Computed values

ordered Sn0.5Si0.5O2 (space group No. 12), under biaxial strain of +2% in the (100) plane, other dimensions fixed by GGA-PBEsol => computed band gap E_g 2.6 eV
Li2BiSbO6 (space group No. 146), -1.6% isotropic strain within the (0001) plane by GGA-PBEsol => computed band gap E_g 1.9 eV
ordered In1.5Ga0.5O3 (space group No. 146), under +1.12% shear between [0001] and [11-20] by PBE0@PBE => computed band gap E_g 3.3 eV
PbSi2C2Sn (space group No. 156), ε_[0001] = -1.2%, uniaxial by DFT-LDA => computed band gap E_g 0.0 eV
Al3PAs2 (space group No. 156), external pressure of 3 GPa by PBE0 => computed band gap E_g 2.7 eV
Bi2Sb2Se3STe2 (space group No. 6) by PBEsol+D3(BJ) => computed band gap E_g 0.5 eV
rubidium platinum sulfide (Rb2PtS2) (space group No. 71), -1.5% isotropic strain within the (001) plane by HSE06@PBE => computed band gap E_g 2.3 eV
PtSTe (space group No. 156), external pressure of 0.5 GPa by r²SCAN+D3(BJ) => computed band gap E_g 0.0 eV
ordered Sr0.5Ba0.5O (space group No. 166), external pressure of 4 GPa by AM05 => computed band gap E_g 2.4 eV
ordered PtGe0.5Si0.5 (space group No. 26), ε_[010] = +1.5%, uniaxial by LAK => computed band gap E_g 0.0 eV
magnesium vanadium oxide (MgV2O4) (space group No. 74), under +3% shear between [100] and [001] by GGA-PBE => computed band gap E_g 0.0 eV
GaAl2As3 (space group I-4m2), -1% uniaxial strain along [001] by GGA-PBEsol => computed band gap E_g 1.2 eV
C49 titanium disilicide, +1.5% isotropic strain within the (010) plane by r²SCAN => computed band gap E_g 0.0 eV; vs measured: unstrained TiSi2 (C49, Cmcm): band gap 0 eV (metallic, no gap)
magnesium cadmium zinc oxide (MgCdZn2O4) (space group No. 38), +1.2% isotropic strain within the (001) plane by HSE06@PBE => computed band gap E_g 2.2 eV
lithium hydroxide (space group No. 129), -1% isotropic strain within the (001) plane by HSE06@PBE => computed band gap E_g 6.3 eV
B20 cobalt monosilicide, under biaxial strain of +1% in the (001) plane, other dimensions fixed by PBEsol0 => computed band gap E_g 0.8 eV
ordered Cd0.75Hg0.25Te (space group No. 215), external pressure of 8 GPa by SCAN => computed band gap E_g 0.8 eV; vs measured: Cd0.75Hg0.25Te (alloy, F-43m): optical gap 1.15 eV (film, electrodeposited as x = 0.72, annealed at 300 C with Hg loss, optical absorption)
Ga2NAs (space group P3m1), +2.4% biaxial strain in the (0001) plane by GGA-PBE => computed band gap E_g 0.0 eV
lead copper oxide (PbCu2O2) (space group No. 141) by MS2 => computed band gap E_g 0.7 eV; vs measured: PbCu2O2 (C2/c): band gap 1.7 eV (powder, optical measurement)
AlInSb2 (space group P-4m2), -0.75% uniaxial strain along [001] by DFT-LDA => computed band gap E_g 0.6 eV
W3MoSe4Te4 (space group No. 8), under biaxial strain of +1.6% in the (100) plane, other dimensions fixed by HSE06@PBE => computed band gap E_g 1.0 eV
Sr2ZrHfO6 (space group P4/mmm) by HSE06@PBE => computed band gap E_g 5.3 eV
ordered Ga0.75Al0.25N (space group No. 160) by GGA-PBEsol => computed band gap E_g 2.1 eV; vs measured: Ga0.75Al0.25N (alloy): optical gap 4.2 eV (film, nanostructure, 10 K, approximate absorption edge, waveguide layer in GaN quantum dot heterostructure, photoluminescence excitation)
indium gallium aluminum oxide (InGaAl2O6) (space group No. 8), ε_[100] = -3%, uniaxial by PBE+D2 => computed band gap E_g 2.7 eV
ordered Sc0.5In0.5N (space group No. 166) by GW (G0W0@PBE) => computed band gap E_g 3.0 eV
SnSi7 (space group P3m1), +3.6% uniaxial strain along [0001] by GFN1-xTB (tight binding) => computed band gap E_g 0.0 eV
Li2NbBiO6 (space group R3) by HSE06@PBE => computed band gap E_g 2.9 eV
bismuth aluminum oxide (BiAl3O6) (space group No. 146) by GGA-PBEsol => computed band gap E_g 2.6 eV
SnGeO4 (space group Immm) by GGA-PBEsol => computed band gap E_g 0.6 eV
ordered Ga0.5Al0.5Sb (space group No. 115) by WC => computed band gap E_g 0.4 eV
silicon-XII, external pressure of 5 GPa by GGA-PBE => computed band gap E_g 0.0 eV; vs measured: Si (diamond cubic, Fd-3m) at ambient pressure: band gap 1.17 eV (0 K, literature experimental gap versus temperature)
CsAuSe (space group Cmcm), +1.2% uniaxial strain along [100] by HSE06@PBE => computed band gap E_g 2.6 eV